First-principles data

Task: estimate the optB88-vdW result for K2Te (Fm-3m).
Answer: cell parameter a 8.117 angstrom
When it is measured, a = 8.168 Å (antifluorite).

Q: What does r2SCAN+D3 give for blue gold (AuIn₂)?
A: The V/N is 23.2 Å³/atom.
As measured, AuIn2 (Fm-3m) has a volume of 22.91 Å³/atom (diffraction).

Task: estimate the rVV10 result for GdPd₃ (Pm-3m, no. 221).
Answer: spin moment at the Gd site 6.94 μB

Q: What does DFT (PBEsol) give for paramelaconite (Cu₄O₃)?
A: The spin moment at the Cu site is 0.38 μB.
As measured, Cu4O3 (I41/amd) has an ordered moment of 0.46 μB (single crystal, for Cu, single-crystal neutron diffraction).

Q: What does LAK give for L12 FePt3 (Pm-3m)?
A: The spin moment at the Fe site is 3.66 μB and the spin moment at the Pt site is 0.60 μB.
When FePt3 (Pm-3m) is measured, the ordered moment is 3.3 μB (Cu3Au type, for Fe, 0 K, saturation moment).

Task: estimate the DFT (PBE) result for Na2Zn3(SeO3)4 (C2/c).
Answer: cell parameter a 12.705 angstrom, unit-cell edge length b 6.788 angstrom, cell length c 14.953 angstrom and crystallographic angle β 89.94 deg

Q: What does r2SCAN0 give for cubic strontium chloride?
A: The formation energy from the elements is -2.90 eV atom⁻¹.
In the lab, it shows a formation enthalpy of -833.85 kJ/mol (298.15 K).

Q: What does DFT (PBEsol) give for CeMoO₄Cl (Pc, no. 7) (remark: in its own antiferromagnetic order)?
A: The net spin moment is 0.00 μ_B/atom.

Task: estimate the HSEsol result for cubic strontium fluoride.
Answer: θ_Debye 383 K
Experiment gives SrF2 (Fm-3m) a Debye temperature of 372.8 K (fluorite, 300 K, from elastic constants, Hill average of single-crystal constants, ultrasonic pulse).

Q: What does AM05 give for P-phase sodium niobium oxide?
A: The cell parameter a is 5.522 angstrom, the unit-cell edge length b is 5.589 angstrom and the cell length c is 15.510 angstrom.
Experiment gives it a = 5.503, b = 5.568, c = 15.516 Å (diffraction, on the paper's own axes).

Q: What does B3LYP give for KInS₂ (C2/c, no. 15) (on the r2SCAN+rVV10 structure)?
A: The theoretical band-gap energy is 3.52 eV.

Task: estimate the PBEsol, harmonic, on the crystal relaxed again in that result for Nd2Zr2O7 (Fd-3m).
Answer: highest zone-center phonon frequency with LO-TO splitting 742 1/cm

Task: estimate the LAK result for lithium tungsten oxide (R-3, no. 148).
Answer: cell parameter a 14.343 angstrom and cell length c 9.558 angstrom
In experiments on it, a = 14.361 Å (trigonal, 300 K, powder XRD).

Q: What does BLYP give for distorted inverse spinel lithium copper vanadate (remark: it relaxed far from the starting structure)?
A: The total (electronic + ionic) dielectric constant is 10.5.
When LiCuVO4 (Imma) is measured, the static permittivity is 7.4 (single crystal, along a, 2 K, linear background of quasi-static polarisation loops).

Task: estimate the revPBE result for hcp gadolinium metal.
Answer: single-crystal elastic constant C33 66.7 GPa, single-crystal elastic constant C44 21.2 GPa and single-crystal elastic constant C66 21.8 GPa
Experimentally, Gd (P63/mmc) has a C33 of 71.23 GPa (quoted from Palmer) and a C44 of 20.8 GPa (single crystal).

Task: estimate the HSE06 hybrid DFT result for niobium pentabromide (P-1, no. 2).
Answer: V/N 41.0 Å³/atom
Experiment gives it a volume of 30.28 Å³/atom (215 K, diffraction).